formula & space group & case & experiment & functional & remark & result \\
\hline
BaMgO$_2$ & P3$_1$21 & point defect $\mathrm{V_{O}}^{0}$, 36-atom supercell & - & WC & - & calculated widest gap near the Fermi level 2.000 eV; calculated gap between filled and empty levels 1.406 eV \\
magnesium germanium diarsenide (MgGeAs$_2$) & I-42d & point defect $\mathrm{Se_{Mg}}$, 1/10 substitution & - & r2SCAN meta-GGA & - & calculated widest gap near the Fermi level 1.131 eV; calculated gap between filled and empty levels 1.131 eV \\
Mg$_2$Cd$_2$S$_3$Se & R3m & point defect $\mathrm{V_{Se}}^{0}$, 32-atom supercell & - & DD-RSH-CAM & - & calculated widest gap near the Fermi level 2.524 eV; calculated gap between filled and empty levels 2.524 eV \\
NaHf$_2$VF$_{11}$ & C2/m & point defect $\mathrm{O_{F}}$ (site 1 of 5), 1/22 substitution & - & r2SCANh & - & calculated widest gap near the Fermi level 3.045 eV; calculated gap between filled and empty levels 0.190 eV; net spin moment of the cell 5 μB; largest spin moment on one atom 2.110 μB \\
K4AuCuAs2 & C2/m & neutral K vacancy, 32-atom cell & - & rev-vdW-DF2 & - & calculated widest gap near the Fermi level 1.032 eV; calculated gap between filled and empty levels 0.000 eV \\
potassium trichloride (KCl$_3$) & P-1 & - & - & DD-r2SCANH & - & calculated widest gap near the Fermi level 5.252 eV; calculated gap between filled and empty levels 5.252 eV \\
Pb$_4$Hf$_3$TiO$_{12}$ & Pm & point defect $\mathrm{Sn_{Pb}}$ (site 3 of 3), 1/8 substitution & - & DFT (PBEsol) & - & calculated widest gap near the Fermi level 2.401 eV; calculated gap between filled and empty levels 2.401 eV \\
ferrous dititanate (FeTi$_2$O$_5$) & P-1 & - & - & HSE06 hybrid DFT & doubtful & calculated widest gap near the Fermi level 1.674 eV \\
gamma-lithium orthothiophosphate & - & point defect $\mathrm{I_{S}}$ (site 2 of 3), 1/16 substitution & - & r2SCAN+D3(BJ)-ATM & - & calculated widest gap near the Fermi level 1.240 eV; calculated gap between filled and empty levels 0.913 eV \\
rhombohedral barium bismuth oxide & - & point defect $\mathrm{Sr_{Bi}}$ (site 2 of 2), 1/8 substitution & - & DFT-LDA & - & calculated widest gap near the Fermi level 0.208 eV; calculated gap between filled and empty levels 0.000 eV \\
GaAl$_5$As$_4$Sb$_2$ & P2 & point defect $\mathrm{Mg_{Al}}$ (site 1 of 3), 1/10 substitution & - & HSE06 hybrid DFT & - & calculated widest gap near the Fermi level 1.074 eV; calculated gap between filled and empty levels 0.000 eV \\
chalcopyrite AIS & I-42d & point defect $\mathrm{Mo_{Ag}}$, 1/8 substitution & undoped AgInS2 (chalcopyrite, I-42d): band gap = 1.9 eV (direct, at unspecified low temperature, electroreflectance) & DFT (PBEsol) & - & calculated widest gap near the Fermi level 0.267 eV; calculated gap between filled and empty levels 0.000 eV \\
Sr$_4$BiTe$_2$Br & I4/mmm & - & - & revTPSS & - & calculated widest gap near the Fermi level 1.071 eV; calculated gap between filled and empty levels 1.071 eV \\
CaLaPTe & R3m & - & - & DFT-LDA & - & calculated widest gap near the Fermi level 0.512 eV; calculated gap between filled and empty levels 0.512 eV \\
TeO3 & R-3c & W substituting for Te, 1 in 8 & undoped TeO3 (VF3-type rhombohedral (phase I, beta-TeO3), R-3c): band gap = 3.25 eV (powder) & HSE06 hybrid DFT & - & calculated widest gap near the Fermi level 3.272 eV; calculated gap between filled and empty levels 3.272 eV \\
GeSi5 & C222 & neutral H interstitial, 48-atom cell & - & HSE06 hybrid DFT & - & calculated widest gap near the Fermi level 0.977 eV; calculated gap between filled and empty levels 0.000 eV \\